AgAuSn2 in No. 156 by SevenNet-l3i5 (machine-learned potential) => bulk modulus B_0 63 GPa
CrNiO6Ti2 in No. 146 by PBE+U => a-axis lattice constant 5.086 angstrom, lattice constant c 14.05 angstrom
beta-LiPb in No. 221 by DFT-PBEsol => volume 21.6 Å3/atom; vs experiment: volume = 21.84 Å³/atom (diffraction)
zinc-blende indium(III) phosphide in No. 216 by DFT (LDA) => Poisson's ratio (Hill) 0.298, H_V (empirical estimate) 5.116 GPa, longitudinal wave velocity of the polycrystalline aggregate 4.890 km/s, transverse wave speed c_T in a polycrystalline solid 2.622 km/s, Debye temperature from elastic constants 299.9 K; vs experiment: Poisson's ratio = 0.292 (isotropic average of measured elastic constants), Knoop hardness = 401 kgf/mm² (zincblende), longitudinal speed of sound = 4.99 km/s, transverse speed of sound = 3.103 km/s (zincblende, 300 K, one of two shear modes), Debye temperature = 420 K
In3P2As in Cm by GFN1-xTB (tight binding) (remark: without LO-TO splitting) => highest optical phonon frequency at Γ 341 cm⁻¹
LiO6SbZr2 in No. 123 by DFT-PBE => density 4.847 g cm⁻³, mean nearest-neighbour (NN) spacing 2.218 angstrom, a-axis lattice constant 4.100 angstrom, lattice constant c 8.297 angstrom, ⟨d_NN⟩ (Li site, 20-fold coordination) 3.250 angstrom
AlAsGaSb in No. 156, keeping the GaAlPSb lattice by PET-OMat-S (machine-learned potential) => bulk modulus B_0 70 GPa
4H-silicon carbide in No. 186, (0001) biaxial strain, ε_∥ = +2%, ε_⊥ = 0 by DFT-PBE => low-frequency dielectric constant 10.7; vs experiment: unstrained SiC (4H, P63mc): static permittivity = 9.8 (300 K)
Al2GaInOS5 in No. 1 by DFT-HSE06 => calculated E_g (direct) 2.590 eV
Mo3S6Se2W in No. 25, strained +2.4% in shear between [100] and [001] by GFN1-xTB (tight binding) (remark: doubtful: it relaxed to a cell whose proportions differ from the given one's by over 8%) => energy difference ΔE with respect to the unstrained lattice 1.963 meV/atom, shear stress 1.450 GPa
CHfN3Ti3 in No. 160, +2% (0001) biaxial strain by GFN1-xTB (tight binding) => energy difference ΔE with respect to the unstrained lattice 10.72 meV/atom, mean in-plane normal stress in the tension-positive convention 7.390 GPa
I2Na4Se2Sr in No. 123 by DFT-PBEsol => lowest zone-centre optic mode frequency (negative when imaginary) -28.23 cm⁻¹
HfMnZn in Ama2 by PET-OMat-S (machine-learned potential) => bulk modulus B_0 133 GPa
Fe3Ge5HfMn3Si in No. 3, -1.6% (100) biaxial strain by DFT-PBEsol => volume 12.8 Å3/atom
GaAlP2 in Cm, +1.6% biaxial strain in the (001) plane, other dimensions held by DFT-PBE => energy difference ΔE with respect to the unstrained lattice 6.285 meV/atom, mean in-plane normal stress in the tension-positive convention 2.869 GPa
ZnGeN2 in R3m by DFT-PBEsol => lowest zone-centre optic mode frequency (negative when imaginary) 120.1 cm⁻¹
Ni3Au3Sn2 in Pm by SCAN (remark: doubtful: it includes the strain energy of another functional's geometry) => heat of formation -0.01 eV per atom
Ge2N4Si in No. 9, -3% (010) biaxial strain by DFT-PBEsol => volume 10.4 Å3/atom
CdLuV in No. 42 by DFT-PBEsol => volume 20.4 Å3/atom
Ga2Sb3N4As in Imm2 by MACE-MPA-0 (machine-learned potential) (remark: without LO-TO splitting) => highest optical phonon frequency at Γ 600 cm⁻¹
ordered CuS0.5Se0.5 in No. 99, keeping the Fe2SSe lattice by rev-vdW-DF2 => mean nearest-neighbour (NN) spacing 2.332 angstrom, ⟨d_NN⟩ (Cu site, 8-fold coordination) 2.461 angstrom
ordered Mg0.75Zn0.25O in No. 47, [100] axis strained uniaxially by -1% by rigid-ion Morse (force field) => energy difference ΔE with respect to the unstrained lattice 0.792 meV/atom, σ (uniaxial, tension positive) -2.716 GPa
HfSe3TeZr, sheet, biaxial in-plane strain ε = +0.5% by DFT-PBEsol => mean nearest-neighbour (NN) spacing 2.691 angstrom, thickness between the outermost atoms 3.398 angstrom, distance from hafnium to the closest atom in its first coordination shell 2.635 angstrom, distance from Hf to its farthest first-shell neighbor 2.888 angstrom
Hf2MoS3Te3 in No. 8 by rev-vdW-DF2 => DOS within ~0.2 eV of E_F 0.588 states/eV per atom